PET-OMat-S+D3(BJ) (machine-learned potential) gives ZnAg2SiTe4 [I-42m] a formation enthalpy of -0.08 eV per atom. GGA-PBEsol predicts that RhCoAl2 [Fm-3m] has a formation enthalpy of -0.81 eV per atom. DD-RSH-CAM predicts that LaNbO4 [I41/a] has a computed bandgap energy of 7.25 eV. Experimentally, LaNbO4 (monoclinic fergusonite, C2/c) has a band gap of 4.35 eV (powder, UV-vis diffuse reflectance). optB86b-vdW gives aluminium diboride (AlB2) [P6/mmm] a computed bandgap energy of 0.00 eV.